Simulation summary

Experiment gives unstrained AgAlTe2 (I-42d) a volume of 29.31 Å³/atom (diffraction). Within PBEsol, AgAlTe2 in Pm (-1.5% uniaxial strain along [100]) is found to have an average volume per atom of 27 Å³/atom.

Within CHGNet 0.3.0 (machine-learned potential), AlZr2NbO8 in I-4 (-2% uniaxial strain along [001]) is found to have an average volume per atom of 11 Å³/atom.

Experimentally, unstrained CdS (F-43m) has a volume of 24.81 Å³/atom (diffraction). hawleyite (CdS) (+3% uniaxial strain along [001]) was studied in PBEsol+D3(BJ), where its average volume per atom equals 24 Å³/atom.

In the lab, Ca2Ta2O7 (Fd-3m) shows a volume of 12.67 Å³/atom (diffraction). calcium tantalum oxide (Ca₂Ta₂O₇) in Fd-3m was studied in PBEsol, where its average volume per atom equals 13 Å³/atom.

RuCoNi2Si8 in P2/m (-1.5% biaxial strain in the (001) plane) was studied in PET-OMat-S (machine-learned potential), where its average volume per atom equals 14 Å³/atom.

Within PBE, Ge2BiIn3S8 in C222 is found to have an average volume per atom of 23 Å³/atom.

Ge₃Sb₂Se₃Te₃ in C2/m (+2.4% biaxial strain in the (001) plane) was studied in MACE-MPA-0 (machine-learned potential), where its average volume per atom equals 29 Å³/atom.

In the lab, HfO2 (Pbca) shows a volume of 11.04 Å³/atom (diffraction). Within PET-MAD-S 1.6 (machine-learned potential), hafnium oxide (HfO₂) in Pbca is found to have an average volume per atom of 12 Å³/atom.

Within PBEsol, SnCdSeTe in Pmm2 is found to have an average volume per atom of 28 Å³/atom.

Within PET-OMAD-S+D3(BJ) (machine-learned potential), WSSe in P-6m2 is found to have an average volume per atom of 18 Å³/atom.

Within r2SCAN+D3(BJ), B₄N₃P in P-6m2 is found to have an average volume per atom of 11 Å³/atom.

Within PBEsol, Sr₂GeMnO₆ in P-3m1 (at 6 GPa) (remark: not the ground state) is found to have an average volume per atom of 12 Å³/atom.